DFT results

crystal, space group, system, functional, V/N [A^3/atom], experimental value
Ti3Co3Ge2Si, No. 174, -, DFT (PBE), 14, -
ScAlO3, No. 140, at 3 GPa, MACE-MPA-0+D3(BJ) (machine-learned potential), 9, "ScAlO3 (Pnma) at ambient pressure: volume 9.30 Å³/atom (293 K, diffraction)"